Formula; Symmetry; Case; Theory; Remark; Result; experiment
alpha-oxygen (O); -; at 1.5 GPa; DFT-LDA; -; total magnetic moment per atom 1.00 μ_B/atom; -
Sn₂ZrS₄Te₂; P3̄m1; at 8 GPa; HSE; -; calculated electronic band gap 0.00 eV; -
SrCuZnAs2; F222; F222 order; vdW-DF2; doubtful: it includes the strain energy of another functional's geometry; formation energy per atom -0.44 eV/atom; -
C₁₈H₁₀Te₄; P1̄; at 4.5 GPa; r2SCAN+D3(BJ); -; wavenumber of the lowest-lying optical phonon at the Brillouin zone centre (negative if imaginary) 49.85 cm^-1; -
SiGeS₄; I4̄; -; HSE; -; calculated minimum direct energy gap 3.896 eV; -
LiNCO; R3m; -; r²SCAN; -; static relative permittivity 7.8; -
Ti2MoGe6; C222; -; PET-OMAD-S (machine-learned potential); -; formation energy per atom -0.43 eV/atom; -
NaHCl₂; Pnnm; uniaxial strain ε = +4.5% along [010]; r²SCAN; -; "directional harmonic mean hole mass ⟨1/mh*⟩⁻¹ 1.359 mₑ; E(ε) − E(0) 2.971 meV/atom; uniaxial stress σ (positive in tension) 0.974 GPa"; -
Sr₃Ca₃As₄Sb₂; P6̄2m; -; GGA-PBEsol; -; formation energy per atom -1.02 eV/atom; -
NiCo₂Ga₃; P4/mmm; -; r²SCAN; -; mean atomic volume 11.7 A^3/atom; -
MoRu₂Zn; Fm3̄m; -; HSEsol; -; "Poisson's ratio νH in the Hill approximation 0.308; vL (polycrystal) 6.459 km s⁻¹; polycrystalline transverse sound velocity 3.399 km s⁻¹; Debye temperature ΘD from the average sound velocity 474.6 K"; -
InPbI₃; Cmcm; -; AM05; without LO-TO splitting; highest optical phonon frequency at Γ 107 cm^-1; -
wurtzite zinc sulfide; -; -; PBE0; -; calculated electronic band gap 4.04 eV; band gap = 3.91 eV (2H, 2 K, gap at Gamma)
LaCu₂BiO₂Se₂; Cmm2; lattice parameters set to LaCu₂BiO₂Te₂ values; r²SCAN; -; optical transition energy (median) 3.660 eV; -
lead cobalt tungstate (Pb₂CoWO₆); C2/m; -; r²SCAN; -; "density of states N(E) averaged over approximately EF ± 0.2 eV 0.337 states/eV per atom; spin polarisation in the vicinity of the Fermi level -100 %; highest spin magnetic moment among all atomic sites 2.705 μ_B"; -
ZnGeSe; P3m1; -; r2SCAN+SOC; -; mean atomic volume 19.6 A^3/atom; -
CrFe₅Al₄; P4/mmm; uniaxial strain ε = +1.5% along [001]; MACE-MPA-0 (machine-learned potential); -; "E(ε) − E(0) 1.002 meV/atom; uniaxial stress σ (positive in tension) 1.743 GPa"; -
Sn₂Pb₃Se₂Te₃; Imm2; -; r²SCAN; -; average electron effective mass 0.13 mₑ; -
AgGaSe2; P42/m; -; PET-OMat-S (machine-learned potential); -; formation energy per atom -0.41 eV/atom; AgGaSe2 (I-42d): formation enthalpy = -239.4 kJ/mol (298 K, EMF)
Mg3Au2Zn; Cmmm; -3% uniaxial strain along [010]; TM; doubtful: the k-mesh, or the interpolation on it, may be too coarse; density of states N(E) averaged over approximately EF ± 0.2 eV 0.265 states/eV per atom; -
ZrAu₇; Fm3̄m; -; PET-OMat-S (machine-learned potential); -; wavenumber of the lowest-lying optical phonon at the Brillouin zone centre (negative if imaginary) 48.07 cm^-1; -
Sr4N2FI; R-3m; -; PET-MAD-S 1.6 (machine-learned potential); -; "Hill shear modulus 28.24 GPa; modulus of elasticity (Hill average) 70.86 GPa; single-crystal elastic constant C11 104.5 GPa; single-crystal elastic constant C12 30.80 GPa; single-crystal elastic constant C13 24.54 GPa; single-crystal elastic constant C33 72.56 GPa"; -
Fe₂AlB₂; Cmmm; uniaxial strain ε = +3.6% along [100]; GGA-PBEsol; -; total magnetic moment per atom 0.47 μ_B/atom; Fe2AlB2 (Cmmm): net moment = 0.48 μB/atom (at 2 K, by magnetometry, on a single crystal)
MnCo₃Ga₂; P3̄m1; at 1.5 GPa; GGA-PBEsol; -; mean atomic volume 11.4 A^3/atom; -